DFT results

Q: What does mBEEF give for Be4ZnTe5 in I-4m2, #119 (remark: doubtful: it includes the strain energy of another functional's geometry)?
A: The enthalpy of formation is -0.48 eV per atom.

Task: estimate the AM05 result for L12 VPd3.
Answer: enthalpy of formation -0.24 eV per atom

Q: What does rVV10 give for Au2ClF3 in P-1, #2?
A: The atomic volume is 18.4 Å³ per atom.

Task: estimate the TASK result for HgSnS2 in Amm2, #38 (cell parameters taken from PbSnS2).
Answer: DOS near EF (about ±0.2 eV) 0.296 states/eV per atom and average Fermi velocity 4.844 10⁵ m/s

Task: estimate the r2SCAN+rVV10 result for Pt3Cu4Sn in C2/m, #12.
Answer: calculated bandgap energy 0.00 eV

Q: What does r2SCAN meta-GGA give for HfZr2Pd4As4 in Pm, #6 (under uniaxial strain of +1.5% in the [001] direction)?
A: The atomic volume is 18.2 Å³ per atom.

Q: What does r2SCAN+SOC give for Ag8CuSn3 in P3m1, #156?
A: The atomic volume is 19.4 Å³ per atom.

Task: estimate the r2SCAN meta-GGA result for V2Ir3Hg in P4/mmm.
Answer: enthalpy of formation -0.30 eV per atom

Q: What does r2SCAN meta-GGA give for BaPdSi in P213, #198?
A: The DOS near EF (about ±0.4 eV) is 0.310 states/eV per atom.

Task: estimate the rev-vdW-DF2 result for TaSi2C3 in P3m1, #156 (cell parameters taken from GeSi2C3).
Answer: DOS near EF (about ±0.2 eV) 0.395 states/eV per atom

Q: What does HSE06 hybrid DFT give for TiTa in Pmmn, #59?
A: The atomic volume is 17.7 Å³ per atom.

Q: What does DFT (PBEsol) give for Ti3VCrN5 in R3m, #160 (+2% (0001) biaxial strain)?
A: The a is 3.013 angstrom, the unit cell dimension c is 34.88 angstrom, the ρ is 5.751 g cm⁻³, the mean NN distance is 2.082 angstrom, the shortest Ti–X distance (X in the first shell) is 2.094 angstrom and the maximum distance from Ti to its first-shell neighbors is 2.127 angstrom.

Task: estimate the HSE06+D3 result for C8H6N2O2S4 in P-1, #2 (P = 1 GPa).
Answer: calculated direct band gap 1.896 eV

Q: What does PBE0 give for ordered LiAuSe0.5S0.5 in C2/m, #12 (under biaxial strain of +1% in the (010) plane, other dimensions fixed)?
A: The calculated bandgap energy is 2.67 eV.

Q: What does WC give for Mg4S2SeTe in P4/mmm (remark: doubtful)?
A: The hole eff. mass (directional harmonic avg.) is 0.377 m₀.

Task: estimate the MACE-MPA-0+D3(BJ) (machine-learned potential) result for ordered Cd0.2Hg0.2Zn0.6Se in Imm2, #44.
Answer: atomic volume 25.2 Å³ per atom

Task: estimate the r2SCAN meta-GGA result for HfZrAg in Immm, #71.
Answer: ρ 10.03 g cm⁻³, mean NN distance 3.009 angstrom, a 4.565 angstrom, b lattice parameter 4.568 angstrom and unit cell dimension c 23.97 angstrom

Q: What does HSE12s give for SbN9 in R-3, #148?
A: The strong optical absorption onset E_onset at 10 μm⁻¹ is 4.672 eV, the reflectance at 589 nm is 13.54 %, the real part of the complex refractive index at 589 nm is 2.164, the extinction coefficient at 589 nm is 0.000, the real part of the complex refractive index at 193 nm is 2.028 and the extinction coefficient at 193 nm is 1.233.

Task: estimate the HSE06 hybrid DFT result for Zr2AuNiCu2In2 in P-4m2, #115.
Answer: atomic volume 16.9 Å³ per atom

Q: What does r2SCAN meta-GGA give for RbCr5S8 in C2/m, #12 (+1% (001) biaxial strain)?
A: The a is 18.19 angstrom, the b lattice parameter is 3.534 angstrom, the unit cell dimension c is 8.722 angstrom, the ρ is 3.699 g cm⁻³, the mean NN distance is 2.452 angstrom and the shortest S–X distance (X in the first shell) is 2.360 angstrom.
Measurements on RbCr5S8 (C2/m) find a = 17.835, b = 3.452, c = 8.654 Å (diffraction, on the paper's own axes).

Q: What does SevenNet-0 (machine-learned potential) give for ordered Cd0.875Mg0.125S0.75Se0.25 in P3m1, #156?
A: The atomic volume is 26.8 Å³ per atom.

Task: estimate the DFT-LDA result for Ba2GeTe3 in P-3m1 (on the lattice of Ba2SnTe3).
Answer: bulk modulus 36 GPa

Task: estimate the SevenNet-l3i5 (machine-learned potential) result for Sr3RuO6 in R-3, #148.
Answer: lowest Γ-point phonon frequency excluding acoustic modes (imaginary reported as negative) 81.69 cm⁻¹

Q: What does r2SCANh give for Sn2MgO3 in Pmn21 (+1% biaxial strain in the (001) plane)?
A: The calculated direct band gap is 2.318 eV and the median optical transition energy is 5.095 eV.